When FeNi5 (space group Pmmm) (+3.38% shear strain between [001] and [010]) is calculated with DFT (LDA), the net moment is 0.94 μB per atom. We ran SCAN on Co2NiGa (space group P4/mmm, #123) and found that its volume is 11.3 Å³ per atom. When WAlO4 (space group Immm, #71) is calculated with DFT-r2SCAN (remark: doubtful: the cells may differ in a second way, such as a distortion that only some of them made, so their differences needn't come from the stated change), the lattice constant a is 6.464 Å, the lattice constant b is 6.519 Å, the lattice constant c is 11.60 Å, the mean distance to the nearest neighbour is 1.916 Å, the shortest distance from W to its first shell of neighbours is 1.889 Å and the longest distance from W to its first shell of neighbours is 2.008 Å. When L10 CoPt (space group P4/mmm, #123) (sheared by +1.12% between the [100] and [001] axes) is calculated with r²SCAN+SOC, the net moment is 1.21 μB per atom. When unstrained CoPt (P4/mmm) is measured, the net moment is 1.2 μB/atom.